Calculated properties

compound & symmetry & case & functional & remark & formation energy [eV per atom] & experimental value \\
\hline
Zn$_{3}$SSe$_{2}$ & P3m1 & - & PBE & - & -0.73 & - \\
MoSeTe & P6$_{3}$mc & ultrathin sheet, 1 monolayer & rev-vdW-DF2 & - & -0.36 & - \\
In3Al2BN6 & P31m & - & PET-OMAD-S (machine-learned potential) & - & -0.43 & - \\
FeNiB2 & Pmn21 & - & PBE & - & -0.33 & - \\
FeB-type TiSi & Pnma & - & PBE & - & -0.77 & formation enthalpy = -39.2 kcal/mol (298 K) \\
Al$_{4}$PSbAs$_{2}$ & Pm & - & PET-OMAD-S (machine-learned potential) & - & -0.36 & - \\
MoTi$_{3}$N$_{2}$ & Imm2 & - & PBE & doubtful: it includes the strain energy of another functional's geometry & -1.06 & - \\
SnVS$_{4}$ & P2/m & - & LDA & - & -0.70 & - \\
4H-SnS2 & P63mc & - & PBEsol+D3(BJ) & - & -0.61 & SnS2 (P-3m1): formation enthalpy = -167.4 kJ/mol (298 K) \\
TiS$_{2}$ & P-3m1 & - & PET-MAD-S 1.6 (machine-learned potential) & doubtful: it includes the strain energy of another functional's geometry & -1.51 & formation enthalpy = -407 kJ/mol, or -1.406 eV/atom (powder, thermochemical tables of Kubaschewski et al.) \\
sphalerite-type CdSe & - & - & PBE+D4 & - & -0.59 & CdSe (α (hexagonal), P63mc): formation enthalpy = -136 kJ/mol (298 K) \\
Zn$_{3}$CdMgSe$_{5}$ & Imm2 & - & LDA & doubtful: it includes the strain energy of another functional's geometry & -0.73 & - \\
hexagonal CdTe & - & - & optB88-vdW & - & -0.38 & CdTe (zincblende, F-43m): formation enthalpy = -100 kJ/mol \\
GeAs$_{3}$ & Im-3m & - & PBEsol & - & 0.06 & - \\
ZnCdTe$_{2}$ & P3m1 & - & PET-MAD-S 1.6 (machine-learned potential) & - & -0.56 & - \\
Zn$_{3}$HgS$_{4}$ & P3m1 & - & PET-OMAD-S (machine-learned potential) & - & -0.64 & - \\